intermetallic MnInAl [Fmmm], -0.8% equibiaxial strain in (010) by PET-OMat-S (machine-learned potential) -> volume per atom 18.2 Å³/atom
AuHO [Aem2], -1.6% equibiaxial strain in (100) by CHGNet 0.3.0+D3(BJ) (machine-learned potential) -> volume per atom 12.1 Å³/atom
rock-salt thallium iodide by r2SCAN -> volume per atom 43.8 Å³/atom [lab value: TlI (Pm-3m): volume 36.99 Å³/atom (diffraction)]
SmMn6Si6 [P6/mmm] by PBE -> volume per atom 13.5 Å³/atom
Sn2Ge3 (tin germanide) [R-3m] by PBE -> volume per atom 28.8 Å³/atom
CdZn2S3 (cadmium zinc sulfide) [P3m1] by PBE -> volume per atom 22.0 Å³/atom
Ba2ZnBi2 [Ibam], -3% biaxial strain in the (010) plane by PBE -> volume per atom 36.8 Å³/atom [lab value: unstrained Ba2ZnBi2 (Ibam): volume 36.96 Å³/atom (200 K, diffraction)]
InGaAs2 [Cm] by PET-MAD-S 1.6 (machine-learned potential) -> volume per atom 25.5 Å³/atom
ZrPt3Si4 (zirconium platinum silicide) [Pm], +1.5% equibiaxial strain in (001) by SevenNet-l3i5 (machine-learned potential) -> volume per atom 16.6 Å³/atom
PbSi3 [R3m] by PBEsol -> volume per atom 24.3 Å³/atom
Ti4C3N [Pm-3m] by r2SCAN -> volume per atom 9.9 Å³/atom
Zn2GeSiN4 [Pc] by SevenNet-0 (machine-learned potential) -> volume per atom 11.1 Å³/atom